Computed values

rock-salt ScS, biaxially strained by -0.75% in the (110) plane / DFT-PBEsol / D(E) averaged from about 0.2 eV below to about 0.2 eV above EF: 0.500 states/eV per atom / mean carrier speed at the Fermi energy: 7.537 10⁵ m/s / strain energy per atom: 1.197 meV per atom / average in-plane stress (tensile positive): -1.481 GPa
GaV9Ge2 [Pmmm, #47] / DFT-PBE / heat of formation: -0.3 eV per atom
ordered Cd0.5Hg0.5S [P3m1, #156] / DFT-PBEsol (remark: without LO-TO splitting) / highest phonon wavenumber at q = 0 (without LO–TO splitting): 291 cm^-1
ordered Al0.5In0.5 [P4/mmm, #123], uniaxial strain ∥ [001]: +4.5% / PET-OMat-S (machine-learned potential) (remark: doubtful: it relaxed to a cell whose proportions differ from the given one's by over 8%) / strain energy per atom: 3.213 meV per atom / uniaxial stress (tension positive): 0.933 GPa
FeMnSr2O6 [P4/mmm, #123], ε_biax = +1.5% in the (001) plane, all other strains zero / DFT-PBEsol / calculated energy band gap: 0.0 eV
NiY6I10 [P-1, #2], uniaxial strain ∥ [001]: -0.75% / DFT-PBEsol / cell volume per atom: 35 Å3/atom; vs expt.: unstrained NiY6I10 (P-1): volume = 36.06 Å³/atom (293 K, diffraction)
ordered NaTa0.5Nb0.5O3 [Fm-3m, #225], uniaxial ε_[110] = +2%, ε⊥ = 0 / DFT-PBEsol (remark: doubtful) / orientationally averaged effective hole mass (harmonic average): 1.627 m_e
MoSeTe, 2D form / HSEsol / calculated smallest valence-to-conduction band gap at the same k-point: 1.949 eV
CaCu5-type Ni5La, biaxially strained by +1% in the (0001) plane / DFT-PBEsol / lattice strain perpendicular to the (0001) planes: -0.749 %
AlGa5Sb6 [P3m1, #156] / DFT (LDA) (remark: doubtful: it includes the strain energy of another functional's geometry) / heat of formation: -0.1 eV per atom
Pt4YLaSi4 [P4mm, #99] / DFT-PBEsol / unit-cell edge length a: 4.209 Å / cell parameter along the c axis: 9.815 Å / crystal density: 10.70 g/cm³ / average nearest-neighbor distance: 2.575 Å
SnCO4 [C2, #5], external pressure of 7.5 GPa / DFT-PBEsol / cell volume per atom: 10 Å3/atom